According to r2SCAN with HSE06 band edges, Cl_F in t-aluminium fluoride (Wyckoff 8j, x = 0.12, y = 0.12, z = 0.09) has a (2+/+) level relative to the valence band maximum of 0.34 eV.

At the HSE06+SOC level, holes in hafnium pentatelluride (Cmcm, #63) shows a peak τ-scaled power factor σS²/τ at 300 K of 10 ×10¹⁰ W/(m K² s).

According to r2SCAN+SOC, holes in hexagonal monocalcium aluminate has a peak τ-scaled power factor σS²/τ at 600 K of 7.6 ×10¹⁰ W/(m K² s) and a peak τ-scaled power factor σS²/τ at 900 K of 8.5 ×10¹⁰ W/(m K² s).

According to r2SCAN+SOC, LaZr2Co9 (R-3m, #166) has an orbital moment per La atom (M ∥ c) of -0.023 μB, an orbital moment per Zr atom (M ∥ c) of -0.027 μB, an orbital moment per La atom (M ∥ a) of -0.019 μB and an orbital moment per Zr atom (M ∥ a) of -0.027 μB.

At the r2SCAN level, Sr6Ir5O15 (R32, #155) shows a calculated band gap with SOC of 0.50 eV.

According to r2SCAN+SOC, ZrCoPt2 (P4/mmm, #123) has an orbital moment per Zr atom (M ∥ c) of -0.005 μB and an orbital moment per Co atom (M ∥ a) of 0.051 μB.

At the r2SCAN level, Ni2PtAu (P4/mmm, #123) shows an electric field gradient (EFG) V_zz at gold nuclei of 6.40 ×10²¹ V/m², a η_Q(Au) of 0.00, an Au quadrupolar coupling constant C_Q (absolute value) of 84.7 MHz and a maximum gold nuclear quadrupole resonance (NQR) frequency of 42.4 MHz.

According to r2SCAN, Y10Al3Sb3 (P-62m) has an electron count per formula unit in the interstitial region of 0.28.

At the r2SCAN level, RbC6O2Br4 (P212121, #19) shows a calculated minimum direct energy gap of 0.74 eV.

At the r2SCAN+SOC level, holes in CaZnGe (P-6m2, #187) (remark: The undoped crystal's own electrons and holes change the coefficient by 10 μV/K or more up to 10²¹ per cm³ at 300 K, up to 10²¹ at 600 K and up to 10²¹ at 900 K, and the second set's often at heavier doping and lower temperature too. Those values, of which some even have their sign reversed, hang on the overlap, and on giving electrons and holes the same relaxation time. r2SCAN can close a real gap. HSE06 gives these bands no gap) shows a peak τ-scaled power factor σS²/τ at 300 K of 0.23 ×10¹⁰ W/(m K² s) and a peak τ-scaled power factor σS²/τ at 600 K of 1.2 ×10¹⁰ W/(m K² s).

At the r2SCAN level, a film of CuS2 on GaN (0001) shows an interfacial energy of 0.54 J m⁻².

At the r2SCAN level, lithium iridate (C2/c, #15) shows a calculated direct band gap with SOC of 0.59 eV. In experiments on Li2IrO3 (C2/m), the band gap is 0.34 eV (optical conductivity onset).

According to r2SCAN, the 197Au Mössbauer spectrum of Cs2NaAu3(CN)6 (P63/mmc, #194) has a gold quadrupole splitting Δ of -9.62 mm/s, an electric field gradient (EFG) V_zz at gold nuclei of -90.5 ×10²¹ V/m² and a η_Q(Au) of 0.09.

According to r2SCAN, Ti5Pt4Au (P4/mmm, #123) has an electric field gradient (EFG) V_zz at gold nuclei of -17.8 ×10²¹ V/m², a η_Q(Au) of 0.00, an Au quadrupolar coupling constant C_Q (absolute value) of 235 MHz and a maximum gold nuclear quadrupole resonance (NQR) frequency of 118 MHz.

At the r2SCAN+rVV10 level, PdPt2Bi4 (C2/m, #12) shows an electric field gradient (EFG) V_zz at platinum nuclei of -2.84 ×10²¹ V/m² and a η_Q(Pt) of 0.41.

At the DD-RSH-CAM level, V_Ba in BaGaSnH (P3m1, #156) (remark: further charges may be stable) shows a (0/2-) level relative to the valence band maximum of 0.11 eV and a (0/2-) level's depth below the conduction band minimum of 0.70 eV.

According to r2SCAN+SOC, Mn3Co5 (Cmmm, #65) has a magnetic anisotropy constant K of 0.14 MJ/m³, a magneto-crystalline anisotropy energy E_MCA of 0.010 meV per magnetic atom, a magnetic anisotropy field H_K of 0.15 T, a magnetic hardness parameter of 0.18 and a BH_max limit of 259 kJ/m³.

At the r2SCAN level, Ho2Pt (Pnma, #62) shows an electric field gradient (EFG) V_zz at platinum nuclei of 15.7 ×10²¹ V/m² and a η_Q(Pt) of 0.47.

According to r2SCAN, the 197Au Mössbauer spectrum of RbNa2Au3P2 (R-3m, #166) has a gold quadrupole splitting Δ of -5.03 mm/s, an electric field gradient (EFG) V_zz at gold nuclei of -47.4 ×10²¹ V/m² and a η_Q(Au) of 0.03.

According to HSE06+SOC, electrons in W3MoSe6S2 (P3m1) has a peak τ-scaled power factor σS²/τ at 300 K of 4.3 ×10¹⁰ W/(m K² s), a peak τ-scaled power factor σS²/τ at 600 K of 8.4 ×10¹⁰ W/(m K² s) and a peak τ-scaled power factor σS²/τ at 900 K of 15 ×10¹⁰ W/(m K² s).

According to r2SCAN+rVV10, C11H9AuCl3N (P-1, #2) has an electric field gradient (EFG) V_zz at gold nuclei of 8.41 ×10²¹ V/m² and a η_Q(Au) of 0.55.

According to r2SCAN, the 197Au Mössbauer spectrum of Hf2AuAl3 (Fmmm, #69) has a gold quadrupole splitting Δ of 0.25 mm/s, an electric field gradient (EFG) V_zz at gold nuclei of 2.34 ×10²¹ V/m² and a η_Q(Au) of 0.01.

According to r2SCAN, Ti11Ir4Zn9 (Cmmm) has an electric field gradient (EFG) V_zz at iridium nuclei of -19.5 ×10²¹ V/m², a η_Q(Ir) of 0.43, an Ir quadrupolar coupling constant C_Q (absolute value) of 385 MHz and a maximum iridium nuclear quadrupole resonance (NQR) frequency of 198 MHz.

According to r2SCAN with HSE06 band edges, H_i in Ba2SrTeO6 (R-3, #148) (growth conditions giving the lowest defect formation energy) has a defect formation enthalpy with the Fermi energy at midgap of 0.95 eV.